Computed values

ZrGaH₃ in Cmcm, no. 63
functional: SevenNet-0 (machine-learned potential)
average volume per atom: 10 Å^3/atom

fluorite CaF₂
functional: LDA
average volume per atom: 13 Å^3/atom
measured: volume = 13.59 Å³/atom (diffraction)

baddeleyite-type TiO₂ in P2₁/c, no. 14
functional: SevenNet-0 (machine-learned potential)
average volume per atom: 10 Å^3/atom
measured: volume = 8.68 Å³/atom (diffraction)

AgAuCd₂Sb₂ in R3m, no. 160
functional: MACE-MPA-0 (machine-learned potential)
average volume per atom: 25 Å^3/atom

cubic SnO₂ in Pa-3, no. 205
functional: MACE-MPA-0 (machine-learned potential)
average volume per atom: 11 Å^3/atom
measured: SnO2 (P42/mnm): volume = 11.91 Å³/atom (diffraction)

HfZrO₄ in P2₁, no. 4
functional: PBEsol
average volume per atom: 12 Å^3/atom

Ta₂O₅ in Pmmn, no. 59
functional: SevenNet-l3i5 (machine-learned potential)
average volume per atom: 14 Å^3/atom
measured: Ta2O5 (Pmmm): volume = 12.73 Å³/atom (diffraction)

GaAl5SbAs5 in Pm
functional: SevenNet-l3i5 (machine-learned potential)
average volume per atom: 25 Å^3/atom

InN in F-43m
functional: LDA
average volume per atom: 15 Å^3/atom
measured: InN (P63mc): volume = 15.39 Å³/atom (diffraction)

ZrNb₃C₄ in R-3m, no. 166
functional: PET-OMAD-S (machine-learned potential)
average volume per atom: 11 Å^3/atom

wurtzite GaAs
functional: PBEsol
average volume per atom: 23 Å^3/atom
measured: GaAs (F-43m): volume = 22.59 Å³/atom (diffraction)

MgZnSi2O6 in R3
functional: PBE
average volume per atom: 9 Å^3/atom

WMoSTe₃ in Pmn2₁, no. 31
functional: PET-OMAD-S+D3(BJ) (machine-learned potential)
average volume per atom: 22 Å^3/atom

Th₃Rh₃AlGa₂ in Amm2, no. 38
functional: PBEsol
average volume per atom: 20 Å^3/atom

B2NAs in C2/m
functional: SevenNet-0 (machine-learned potential)
average volume per atom: 12 Å^3/atom

Hf3MoN2 in C2
functional: PBEsol
average volume per atom: 14 Å^3/atom

ZrNbCN in R3m
functional: PBEsol
average volume per atom: 11 Å^3/atom

Al₂InB₃Sb₆ in Cm, no. 8
functional: PBEsol
average volume per atom: 24 Å^3/atom

Te in C2, no. 5
functional: vdW-DF-cx
average volume per atom: 33 Å^3/atom
measured: Te (P3221): volume = 33.77 Å³/atom (diffraction)

NaKCl2 in Cmcm
functional: PET-MAD-S 1.6 (machine-learned potential)
average volume per atom: 29 Å^3/atom

LaAc in P4/mmm, no. 123
functional: PBEsol
average volume per atom: 38 Å^3/atom

LiAg3Br4 in C2/m
functional: PBE
average volume per atom: 24 Å^3/atom

alpha-quartz GeO₂
functional: AM05
average volume per atom: 14 Å^3/atom
measured: volume = 13.53 Å³/atom (diffraction)

NbV₂MoO₆ in R3, no. 146
functional: PBEsol
remark: doubtful
average volume per atom: 10 Å^3/atom